Simulation summary

We ran PBE+D3 on InGa2Al2P5 [Imm2, #44] and found that its electron band mass is 0.35 m0.

We ran DFT-PBEsol on EuGaAl2As [P3m1, #156] and found that its maximum spin magnetic moment on a single atom is 6.665 μB.

We ran PBE+D3(BJ) on aluminum substituting for germanium in GeSi2O6 [C2, #5] (substitution level 1/4) (remark: doubtful) and found that its net magnetic moment of the simulation cell (spin only) is 0.000 μB and its maximum spin magnetic moment on a single atom is 0.000 μB.

When ZrMoIr2Si2 [Pmn2_1, #31] is calculated with DFT-PBEsol, the electronic density of states near the Fermi level (within about 0.4 eV) is 0.563 states/eV per atom.

When FeGa3 (001) [P4_2/mnm, #136] (13.1 Å slab) is calculated with PET-OMat-S (machine-learned potential), the E_surf is 1.51 J/m^2.

When a two-dimensional (2D) nanosheet of ZnSn3O4 [I4mm, #107] (2L) is calculated with PBE+D3(BJ), the calculated lowest direct band-gap energy E_dir is 2.047 eV.

We ran rVV10 on a neutral antimony vacancy (next to 6 Te) in GeSb2SeTe3 [R3m, #160] (-1.5% biaxial strain in the (0001) plane of the ordered structure, 28-atom supercell, referenced to the pure elements) and found that its formation energy E_f is 0.79 eV.

When a neutral O vacancy (5-fold site) in Ba3Mn2O8 [R-3m] (26-atom cell) is calculated with DFT-PBEsol (remark: doubtful: two programs disagree under PBEsol), the maximum spin magnetic moment on a single atom is 2.956 μB.

When CdMg2O3 [R3, #146] is calculated with DFT-r2SCAN, the volumetric mass density is 4.364 g/cm³, the mean nearest-neighbor separation is 2.000 Å, the a is 5.839 Å, the c-axis lattice parameter is 16.16 Å and the average bond length from Mg to its 4 closest atoms is 1.994 Å.

We ran DFT-PBEsol on Ge3SSeTe (11-20) [P3m1, #156] (7.9 Å slab) and found that its mean nearest-neighbor separation is 2.538 Å, its geometric slab thickness excluding atomic radii is 6.383 Å and its minimum interatomic distance is 2.402 Å.

When ordered Zr0.5Ti0.5Si (100) [Pmn2_1, #31] (7.5 Å slab) is calculated with DFT-PBE, the electron work function is 3.71 eV.

When Ga2NAs (11-20) [P3m1, #156] (5.4 Å slab) is calculated with PBE+D3(BJ), the calculated lowest direct band-gap energy E_dir is 0.944 eV.

When FeW [Pm-3m, #221] is calculated with DFT-PBE, the electronic density of states near the Fermi level (within about 0.4 eV) is 0.953 states/eV per atom, the electron spin polarization in an energy window around EF is 43.19 %, the maximum spin magnetic moment on a single atom is 1.889 μB and the mixing enthalpy (reference states: W and Fe, both in space group Im-3m) is 186.2 meV atom⁻¹.

We ran PET-OMat-S (machine-learned potential) on ZrVNi4 [C2/m, #12] and found that its arithmetic mean of the Voigt and Reuss shear moduli is 54.53 GPa and its Young's modulus (Voigt–Reuss–Hill average) is 147.2 GPa.

We ran rigid-ion Morse (force field) on TiGeO4 [Cmmm, #65] and found that its bulk elastic modulus is 253 GPa.

When the (010) surface of Cd3ZnO4 [C2/m] (6.6 Å film) is calculated with DFT-PBE, the electron affinity (EA) is 4.95 eV.

As measured, PbS (Fm-3m) has an electron affinity of 4.6 eV (300 K). We ran HSEsol on the (001) facet of galena (PbS) [Fm-3m, #225] (11.8 Å slab) and found that its electron affinity (EA) is 3.12 eV.

We ran MACE-MPA-0 (machine-learned potential) on ZnIn2 (101) [I4/mcm, #140] (8.4 Å slab) and found that its E_surf is 0.43 J/m^2.

Measurements on bulk InSb (cubic, F-43m) find a band gap of 0.18 eV (300 K). When wurtzite InSb (11-20) (4.6 Å slab) is calculated with DFT-PBE, the calculated energy gap is 1.40 eV.

Measurements on PbBi2Te4 (R-3m) find a band gap of 0.23 eV (an indirect gap, at 17 K, by angle-resolved photoemission, on a single crystal). We ran DFT-PBE on a sheet of rucklidgeite (PbBi2Te4) [R-3m] (2 layers) and found that its calculated energy gap is 0.60 eV.

We ran EAM (force field) on Co2Ag [I4/mmm, #139] (remark: without LO-TO splitting) and found that its highest-frequency Γ mode without LO–TO splitting is 251 cm-1.

When TiSi3C4 (11-20) [P3m1, #156] (6.3 Å slab) is calculated with DFT (LDA), the electron affinity (EA) is 4.10 eV.

When W2Mo (001) [I4/mmm, #139] (9.4 Å slab) is calculated with BLYP, the electron work function is 3.26 eV.

We ran DFT-PBE on Ba2SrPbHf4O12 [I4/mmm, #139] and found that its formation energy is -3.19 eV atom⁻¹.

When SnGe [P3m1] is calculated with DFT-r2SCAN, the electronic density of states near the Fermi level (within about 0.4 eV) is 0.100 states/eV per atom.

As measured, Ni (Fm-3m) has a mean surface energy of 1.94 J/m² (at melting point, in vacuum, zero creep). We ran DFT-r2SCAN on the (10-10) surface of hcp Ni [P63/mmc] (12.9 Å film) (remark: doubtful: it includes the strain energy of another functional's geometry) and found that its E_surf is 2.14 J/m^2.

When SnGe2Te3 (010) [Cm, #8] (8.6 Å slab) is calculated with DFT-PBE, the electron affinity (EA) is 4.07 eV.

When a neutral As-on-Ga antisite in GaAlNAs [P3m1] (36-atom cell) is calculated with PBE+D3(BJ), the electronic density of states near the Fermi level (within about 0.4 eV) is 0.098 states/eV per atom.

We ran DFT-PBE on the (010) surface of PdNiGe2 [P21/m] (5.3 Å film) and found that its electron work function is 4.40 eV.

As measured, BiOBr (P4/nmm) has a volume of 20.64 Å³/atom (diffraction). We ran DFT-r2SCAN on BiOBr [Pnma, #62] and found that its mean atomic volume is 22.4 Å3/atom.

When lead substituting for indium in ordered In0.5Ga0.5S [R3m, #160] (substitution level 1/7) is calculated with PBE+D3(BJ), the a is 3.749 Å, the c-axis lattice parameter is 23.73 Å, the average bond length at the dopant site (4 nearest neighbors) is 2.708 Å and the volume change per atom is 1.629 %.

We ran DFT-PBE on LiSbO3 [R-3, #148] and found that its ε(0) is 11.0.